According to DFT (PBE), β-CoAl has a density of states within about 0.2 eV of the Fermi level of 0.430 states/eV per atom, a mean Fermi velocity of 2.838 10⁵ m/s, a shear modulus (Hill average) of 109.7 GPa, a Young's modulus (Hill average) of 273.5 GPa, an elastic constant C11 of 280.5 GPa and an elastic constant C12 of 130.0 GPa. In the lab, it shows a Young's modulus of 294 GPa (B2).
At the DFT (PBEsol) level, a freestanding sheet of BiSbTe<sub>3</sub> (+1.5% in-plane uniaxial strain perpendicular to the shortest lattice vector) shows an energy relative to the unstrained cell of 1.102 meV/atom and a uniaxial stress, positive in tension of 0.821 N/m.
At the DFT (PBE) level, W<sub>2</sub>ZrSi<sub>2</sub> (#139) (remark: doubtful: it includes the strain energy of another functional's geometry) shows an energy of formation of -0.24 eV per atom.
According to DFT (PBEsol), ordered In<sub>0.75</sub>Ga<sub>0.25</sub>P (#38) (biaxially strained by -1.5% in the (001) plane) has a mean electron mass of 0.07 electron masses.
At the DFT (PBE) level, wurtzite HgS shows a bulk modulus of 50 GPa. Experiment gives HgS (phase not stated) a bulk modulus of 68.6 GPa.
At the DFT (PBE) level, α-Si3N4 (P31c) (-3% biaxial strain in the (0001) plane) shows a volume of 10.2 Å³ per atom. In the lab, unstrained Si3N4 (P31c) shows a volume of 10.49 Å³/atom (diffraction).
According to MACE-MPA-0 (machine-learned potential), CaMgAsI (#25) (under biaxial strain of +1.5% in the (001) plane, other dimensions fixed) has an energy relative to the unstrained cell of 3.078 meV/atom and a mean in-plane stress, positive in tension of 0.871 GPa.
At the HSE06 hybrid DFT level, Na3AsP2H18 (P-3m1) (+1.5% biaxial strain in the (10-10) plane) shows a theoretical band gap of 0.93 eV.
According to rVV10, MoHfS4 (P-6m2) has an energy of formation of -1.15 eV per atom.
At the DFT (PBEsol) level, La<sub>2</sub>FeAlO<sub>6</sub> (#123) shows an energy of formation of -2.96 eV per atom.
According to DFT-LDA, LaPTe<sub>3</sub> (#11) has a volume of 28.4 Å³ per atom.
According to DFT-LDA, MgSnF<sub>4</sub> (#31) (remark: doubtful) has a hole mass (harmonic mean over directions) of 2.574 m_e.
According to MACE-MPA-0 (machine-learned potential), Fe<sub>3</sub>NiB<sub>4</sub> (#44) has a volume of 7.8 Å³ per atom.
According to MACE-MPA-0 (machine-learned potential), NbRhCoAg (#47) has a bulk modulus of 190 GPa.
At the CHGNet 0.3.0 (machine-learned potential) level, KNaNiF<sub>4</sub> (#42) shows a volume of 14.6 Å³ per atom.
According to rVV10, W<sub>2</sub>MoReS<sub>8</sub> (#156) has an energy of formation of -0.78 eV per atom.